Calculations on Hf3Mo3Sn2 (R32) (+1.2% biaxial strain parallel to (11-20)) with r2SCAN yield a lattice constant c of 9.225 Å, a density of 11.62 g/cm³, a mean distance to the nearest neighbour of 2.730 Å, a shortest distance from Hf to its first shell of neighbours of 2.650 Å, a longest distance from Hf to its first shell of neighbours of 3.407 Å and a strain normal to the (11-20) plane of -1.332 %. Calculations on ScMn2AlC (P4/mmm) (alternating spin-up and spin-down (100) planes) with PBEsol yield a lattice constant c of 3.833 Å, a density of 5.112 g/cm³ and a mean distance to the nearest neighbour of 2.120 Å. With PBEsol, we obtain for K2HgAs (P63/mmc) (+2% biaxial strain parallel to (10-10)) a lattice constant c of 10.72 Å, a density of 4.707 g/cm³, a mean distance to the nearest neighbour of 3.168 Å, a shortest distance from K to its first shell of neighbours of 3.415 Å, a longest distance from K to its first shell of neighbours of 3.611 Å and a strain normal to the (10-10) plane of -1.785 %. With r2SCAN, we obtain for Sr2HfNbO6 (I4/m) (-2.25% biaxial strain parallel to (100)) a lattice constant c of 8.013 Å, a density of 6.923 g/cm³, a mean distance to the nearest neighbour of 2.130 Å, a shortest distance from Hf to its first shell of neighbours of 2.022 Å, a longest distance from Hf to its first shell of neighbours of 2.063 Å and a strain normal to the (100) plane of 1.959 %. With PBE, we obtain for Pb2SnTiO6 (P4mm) (-1.5% biaxial strain parallel to (001)) (remark: doubtful) a lattice constant c of 4.577 Å and a strain normal to the (001) plane of 6.295 %. With r2SCAN, we obtain for HfRhGe (P-62m) (+1.5% biaxial strain parallel to (10-10)) a lattice constant c of 3.972 Å, a density of 11.87 g/cm³, a mean distance to the nearest neighbour of 2.604 Å, a shortest distance from Hf to its first shell of neighbours of 2.774 Å, a longest distance from Hf to its first shell of neighbours of 3.430 Å and a strain normal to the (10-10) plane of -1.370 %. When unstrained HfRhGe (P-62m) is measured, a = 6.591, c = 3.882 Å (X-ray powder diffraction). With r2SCAN, we obtain for defect chalcopyrite ZnGa2S4 (I-4) (+0.5% axial strain in the [100] direction) a lattice constant c of 10.37 Å, a density of 3.774 g/cm³, a mean distance to the nearest neighbour of 2.293 Å, a shortest distance from Ga to its first shell of neighbours of 2.284 Å, a longest distance from Ga to its first shell of neighbours of 2.289 Å and a mean transverse strain of -0.157 %. In experiments on unstrained ZnGa2S4 (defect chalcopyrite, I-4), a = 5.274, c = 10.44 Å (298 K, structure uncertain) and the density is 3.8 g/cm³ (structure assignment uncertain). Calculations on Hf3SiNb2N6 (P-3m1) (+1% axial strain in the [11-20] direction) with PBEsol yield a lattice constant c of 15.46 Å, a density of 10.91 g/cm³, a mean distance to the nearest neighbour of 2.134 Å, a shortest distance from Si to its first shell of neighbours of 2.021 Å, a longest distance from Si to its first shell of neighbours of 2.048 Å and a mean transverse strain of -0.291 %. With PBEsol, we obtain for Ga5BAs6 (P3m1) (-3% biaxial strain in the (10-10) plane) a lattice constant c of 18.72 Å, a density of 5.419 g/cm³, a mean distance to the nearest neighbour of 2.328 Å, a shortest distance from B to its first shell of neighbours of 2.037 Å, a longest distance from B to its first shell of neighbours of 2.037 Å and a strain normal to the (10-10) plane of 2.234 %. Calculations on W3GePb5 (Fmm2) with PBE (remark: doubtful) yield a lattice constant c of 10.25 Å. Calculations on BiNb2Ge2Sb (P4mm) (-0.8% biaxial strain parallel to (100)) with PBEsol yield a lattice constant c of 8.216 Å, a density of 9.596 g/cm³, a mean distance to the nearest neighbour of 2.748 Å, a shortest distance from Ge to its first shell of neighbours of 2.640 Å, a longest distance from Ge to its first shell of neighbours of 2.734 Å and a strain normal to the (100) plane of 0.612 %. Calculations on hexagonal BN (+1.6% axial strain in the [11-20] direction) with rev-vdW-DF2 yield a lattice constant c of 6.553 Å, a density of 2.277 g/cm³, a mean distance to the nearest neighbour of 1.449 Å, a shortest distance from N to its first shell of neighbours of 1.449 Å, a longest distance from N to its first shell of neighbours of 1.463 Å and a mean transverse strain of -0.138 %. Experimentally, unstrained BN (hexagonal (h-BN), P63/mmc) has a = 2.504, c = 6.666 Å. Experimentally, unstrained BN (hexagonal, P63/mmc) has a density of 2.26 g/cm³ (polycrystal, pyrolytic BN, zero porosity). With LDA, we obtain for CoNiIn2 (P4/mmm) (+2% biaxial strain parallel to (100)) a lattice constant c of 6.308 Å, a density of 9.973 g/cm³, a mean distance to the nearest neighbour of 2.657 Å, a shortest distance from Co to its first shell of neighbours of 2.653 Å, a longest distance from Co to its first shell of neighbours of 2.653 Å and a strain normal to the (100) plane of -2.796 %. Calculations on rutile IrO2 (-0.8% axial strain in the [100] direction) with PBE yield a lattice constant c of 3.191 Å, a density of 11.34 g/cm³, a mean distance to the nearest neighbour of 1.980 Å, a shortest distance from O to its first shell of neighbours of 1.980 Å, a longest distance from O to its first shell of neighbours of 2.013 Å and a mean transverse strain of 0.334 %. Experiment gives unstrained IrO2 (P42/mnm) a density of 11.7 g/cm³. Experiment gives unstrained IrO2 (tetragonal, P42/mnm) a = 4.498, c = 3.154 Å. With PBE, we obtain for HgTe (P3221) a lattice constant c of 10.41 Å, a density of 8.075 g/cm³ and a mean distance to the nearest neighbour of 2.744 Å. When HgTe (F-43m) is measured, the density is 8.081 g/cm³ (single crystal, 290 K). With PBE, we obtain for HfNbO4 (I41/amd) (+1.5% biaxial strain in the (100) plane) a lattice constant c of 10.26 Å, a density of 8.526 g/cm³, a mean distance to the nearest neighbour of 2.191 Å, a shortest distance from Hf to its first shell of neighbours of 2.202 Å, a longest distance from Hf to its first shell of neighbours of 2.209 Å and a strain normal to the (100) plane of -0.817 %. With r2SCAN, we obtain for MnSO4 (Cmcm) (no spin) a lattice constant c of 5.602 Å, a density of 4.196 g/cm³ and a mean distance to the nearest neighbour of 1.564 Å. As measured, MnSO4 (Cmcm) has a = 5.267, b = 8.046, c = 6.848 Å (diffraction, on the paper's own axes). As measured, MnSO4 (α, Cmcm) has a density of 3.47 g/cm³ (X-ray density, from lattice constants). Calculations on CrMoN2 (P-3m1) (-1% biaxial strain in the (10-10) plane) with PBE (remark: doubtful) yield a lattice constant c of 5.345 Å, a density of 8.098 g/cm³, a mean distance to the nearest neighbour of 2.062 Å, a shortest distance from N to its first shell of neighbours of 2.030 Å, a longest distance from N to its first shell of neighbours of 2.160 Å and a strain normal to the (10-10) plane of 0.671 %. Calculations on TaRhCo2 (P4/mmm) (+1.5% biaxial strain parallel to (100)) with PBEsol yield a lattice constant c of 3.700 Å, a density of 13.14 g/cm³, a mean distance to the nearest neighbour of 2.599 Å, a shortest distance from Ta to its first shell of neighbours of 2.599 Å, a longest distance from Ta to its first shell of neighbours of 2.637 Å and a strain normal to the (100) plane of -1.419 %. Calculations on Na3AsS4 (P-421c) (+1.2% biaxial strain parallel to (100)) with PBE yield a lattice constant c of 7.296 Å, a density of 2.446 g/cm³, a mean distance to the nearest neighbour of 2.470 Å, a shortest distance from As to its first shell of neighbours of 2.204 Å, a longest distance from As to its first shell of neighbours of 2.205 Å and a strain normal to the (100) plane of -0.680 %. As measured, unstrained Na3AsS4 (P-421c) has a = 7.041, c = 7.142 Å (298 K, powder XRD). Calculations on MnCo4Ni3 (P-4m2) (+1.5% biaxial strain in the (100) plane) with PBEsol yield a lattice constant c of 7.008 Å, a density of 9.024 g/cm³, a mean distance to the nearest neighbour of 2.427 Å, a shortest distance from Mn to its first shell of neighbours of 2.476 Å, a longest distance from Mn to its first shell of neighbours of 2.556 Å and a strain normal to the (100) plane of -1.742 %. With PBEsol, we obtain for PtRu3 (R-3m) (-3% axial strain in the [1-100] direction) a lattice constant c of 26.63 Å, a density of 15.25 g/cm³, a mean distance to the nearest neighbour of 2.627 Å, a shortest distance from Pt to its first shell of neighbours of 2.631 Å, a longest distance from Pt to its first shell of neighbours of 2.769 Å and a mean transverse strain of 0.790 %. With PBEsol, we obtain for IrPd2NiGe2 (P-4m2) (+1.2% uniaxial strain along [100]) a lattice constant c of 6.344 Å, a density of 11.77 g/cm³, a mean distance to the nearest neighbour of 2.419 Å, a shortest distance from Ge to its first shell of neighbours of 2.413 Å, a longest distance from Ge to its first shell of neighbours of 2.713 Å and a mean transverse strain of -0.473 %. With PBEsol, we obtain for cristobalite-type BAsO4 (+3% biaxial strain parallel to (110)) a lattice constant c of 7.013 Å, a density of 3.430 g/cm³, a mean distance to the nearest neighbour of 1.517 Å, a shortest distance from B to its first shell of neighbours of 1.478 Å, a longest distance from B to its first shell of neighbours of 1.478 Å and a strain normal to the (110) plane of -1.920 %. Measurements on unstrained BAsO4 (tetragonal, I-4) find a = 4.467, c = 6.79 Å and a density of 3.64 g/cm³ (298 K).